DFT results

orthorhombic AlSn₃Cu₂ (Fmm2, #42) (under uniaxial strain of -1.2% in the [010] direction) was studied in r²SCAN, where its DOS within ~0.2 eV of EF equals 0.332 states/eV per atom, its elastic strain energy equals 0.874 meV per atom and its uniaxial stress (+ tensile, − compressive) equals -1.194 GPa. trigonal Hf₂Zr₂CN₃ (P3m1, #156) was studied in SG4, where its DOS within ~0.2 eV of EF equals 0.253 states/eV per atom. Within LDA, rhombohedral MnCo₄Ga₃ (R3̄m, #166) (-2.4% isotropic strain within the (0001) plane) is found to have a DOS within ~0.2 eV of EF of 0.541 states/eV per atom, a spin polarization near the Fermi level of 46.56 % and a largest single-site spin moment (m_max) of 2.796 μ_B. Within HSE06, MnSeF (P3m1) (+0.75% shear strain between [11-20] and [1-100]) is found to have a DOS within ~0.2 eV of EF of 0.202 states/eV per atom, a spin polarization near the Fermi level of 99.80 % and a largest single-site spin moment (m_max) of 4.172 μ_B. Within AM05, trigonal ZrTiAs₂ (P3̄m1, #164) is found to have a DOS within ~0.2 eV of EF of 0.710 states/eV per atom. Within PBEsol, tetragonal Ta₄CoSi (I422, #97) is found to have a DOS within ~0.2 eV of EF of 0.884 states/eV per atom, an arithmetic mean of the Voigt and Reuss shear moduli of 105.0 GPa, a Young's modulus (Voigt–Reuss–Hill average) of 274.0 GPa, an elastic stiffness constant C11 of 356.2 GPa, an elastic stiffness constant C12 of 192.2 GPa and an elastic stiffness constant C13 of 158.8 GPa. Within PBEsol, Ni2In-type MnCoGe (under uniaxial strain of +1.5% in the [112̄0] direction) is found to have a DOS within ~0.2 eV of EF of 0.757 states/eV per atom, a spin polarization near the Fermi level of -6.73 %, a largest single-site spin moment (m_max) of 2.467 μ_B, an elastic strain energy of 2.116 meV per atom and a uniaxial stress (+ tensile, − compressive) of 3.789 GPa. Measurements on MnCoGe (hexagonal Ni2In-type, P63/mmc) find an ordered moment of 2.4 μB (for Mn, NMR). hexagonal CaNi₂Si (P6₃/mmc, #194) was studied in r2SCAN-L, where its DOS within ~0.2 eV of EF equals 0.564 states/eV per atom. Within LDA, tetragonal Ba₂IrO₄ (I4/mmm, #139) (+1% isotropic strain within the (110) plane) is found to have a DOS within ~0.2 eV of EF of 0.545 states/eV per atom. tetragonal PdCu₄ (I4/m, #87) was studied in r2SCAN+rVV10, where its DOS within ~0.2 eV of EF equals 0.304 states/eV per atom. Within BLYP, monoclinic ZrTaTiSi₆ (P2, #3) is found to have a DOS within ~0.2 eV of EF of 0.338 states/eV per atom. tetragonal Zr₂HfGa₅ (I4mm, #107) was studied in LDA, where its DOS within ~0.2 eV of EF equals 0.433 states/eV per atom. Within r²SCAN, tetragonal HfTiMoNi (P4mm, #99) is found to have a DOS within ~0.2 eV of EF of 0.831 states/eV per atom, a direction-averaged Drude plasma frequency of 4.627 eV, an unscreened plasma energy in the basal plane of 4.902 eV, a free-carrier plasma energy in the c direction of 4.019 eV, a direction-averaged ρλ of 9.954 10⁻¹⁶ Ω m² and an in-plane ρλ product of 8.366 10⁻¹⁶ Ω m². Within HISS, orthorhombic La₃As₂S (Immm, #71) is found to have a DOS within ~0.2 eV of EF of 0.230 states/eV per atom. tetragonal TiGa (P4/mmm, #123) (in the TiAl lattice) was studied in LDA (remark: doubtful), where its DOS within ~0.2 eV of EF equals 0.866 states/eV per atom. Within PBEsol, tetragonal Y₂FeZnC (P4/mmm, #123) (uniaxially strained by +3.6% along [110], zero transverse strain) is found to have a DOS within ~0.2 eV of EF of 0.440 states/eV per atom, an elastic strain energy of 11.21 meV per atom and a uniaxial stress (+ tensile, − compressive) of 5.573 GPa. Within PBEsol, orthorhombic NbMoB₂ (Amm2, #38) is found to have a DOS within ~0.2 eV of EF of 0.386 states/eV per atom, an average Fermi velocity of 5.533 10⁵ m/s, an arithmetic mean of the Voigt and Reuss shear moduli of 204.7 GPa, a Young's modulus (Voigt–Reuss–Hill average) of 500.8 GPa, a direction-averaged Drude plasma frequency of 5.932 eV and a direction-averaged ρλ of 8.952 10⁻¹⁶ Ω m². ScCu5 (P6/mmm) was studied in LDA, where its DOS within ~0.2 eV of EF equals 0.564 states/eV per atom. Within optB88-vdW, tetragonal BaSr₃Pd (I4mm, #107) is found to have a DOS within ~0.2 eV of EF of 0.629 states/eV per atom. Within WC, Ti3Cu (Pm-3n) (on the lattice of Ti3Pd) (remark: doubtful: the average over energy may be far from the value at the Fermi level itself, and can even change the other way) is found to have a DOS within ~0.2 eV of EF of 1.302 states/eV per atom. Within SG4, tetragonal Ir₂GaAl (P4/mmm, #123) is found to have a DOS within ~0.2 eV of EF of 0.401 states/eV per atom, an average Fermi velocity of 3.258 10⁵ m/s, an arithmetic mean of the Voigt and Reuss shear moduli of 71.00 GPa, a Young's modulus (Voigt–Reuss–Hill average) of 194.7 GPa, an elastic stiffness constant C11 of 297.5 GPa and an elastic stiffness constant C12 of 231.0 GPa. orthorhombic La₂InGe (Amm2, #38) was studied in r²SCAN, where its DOS within ~0.2 eV of EF equals 0.941 states/eV per atom, its average Fermi velocity equals 2.384 10⁵ m/s, its direction-averaged Drude plasma frequency equals 2.616 eV and its direction-averaged ρλ equals 20.91 10⁻¹⁶ Ω m². Within r²SCAN, orthorhombic V₄AlMo₃ (Fmmm, #69) is found to have a DOS within ~0.2 eV of EF of 0.695 states/eV per atom. orthorhombic Nb₂TaMo (Pmmm, #47) was studied in PBEsol, where its DOS within ~0.2 eV of EF equals 1.109 states/eV per atom, its average Fermi velocity equals 5.522 10⁵ m/s, its arithmetic mean of the Voigt and Reuss shear moduli equals 48.51 GPa, its Young's modulus (Voigt–Reuss–Hill average) equals 135.3 GPa, its Poisson's ratio νH in the Hill approximation equals 0.394 and its longitudinal sound speed in the polycrystalline material equals 4.938 km/s. Within PBEsol+SOC, MoPt2S6 (C2/m) is found to have a DOS within ~0.2 eV of EF of 0.333 states/eV per atom, a largest single-site spin moment (m_max) of 1.281 μ_B and a maximum absolute local orbital moment of 0.066 μ_B. tetragonal ZnZr₃N₄ (I4/mmm, #139) (in the MgZr₃N₄ lattice) was studied in HSE06, where its DOS within ~0.2 eV of EF equals 0.206 states/eV per atom. Within r²SCAN, tetragonal BaMg₂AgAu (I4mm, #107) is found to have a DOS within ~0.2 eV of EF of 0.464 states/eV per atom, a direction-averaged Drude plasma frequency of 4.636 eV, an unscreened plasma energy in the basal plane of 4.907 eV, a free-carrier plasma energy in the c direction of 4.040 eV, a direction-averaged ρλ of 16.57 10⁻¹⁶ Ω m² and an in-plane ρλ product of 14.71 10⁻¹⁶ Ω m². Hf3TaN4 (P-6m2) was studied in r2SCAN-L, where its DOS within ~0.2 eV of EF equals 0.348 states/eV per atom. Within optB88-vdW, C40 tantalum disilicide (P6₄22, #181) is found to have a DOS within ~0.2 eV of EF of 0.338 states/eV per atom. Within AM05, orthorhombic TiAg₂ (Cmcm, #63) (in the TiCu₂ lattice) is found to have a DOS within ~0.2 eV of EF of 0.489 states/eV per atom. Within r2SCAN+rVV10, cubic ZnGa₂ (Fm3̄m, #225) (remark: doubtful) is found to have a DOS within ~0.2 eV of EF of 0.318 states/eV per atom and an average Fermi velocity of 13.37 10⁵ m/s. orthorhombic W₂PtPd₃ (Pmm2, #25) was studied in LDA, where its DOS within ~0.2 eV of EF equals 0.566 states/eV per atom.